Calculated properties

compound  space group  case  method  result  experimental value
rock salt GaN  -  -  r2SCAN+SOC  volume per atom 9 Å³ per atom  GaN (P63mc): volume = 11.52 Å³/atom (diffraction)
ordered In₀.₅Ga₀.₅N  P-4m2, tetragonal  -2% biaxial strain in the (001) plane  PBE  wavenumber of the lowest-lying optical phonon at the Brillouin zone centre (negative if imaginary) 139.8 cm⁻¹  -
NiZrF6  Fm-3m  -  r2SCAN+rVV10  volume per atom 16 Å³ per atom  -
RbAg3BrICl2  P4/mmm  -  PBEsol  elastic constant C33 38.73 GPa; elastic constant C44 3.51 GPa  -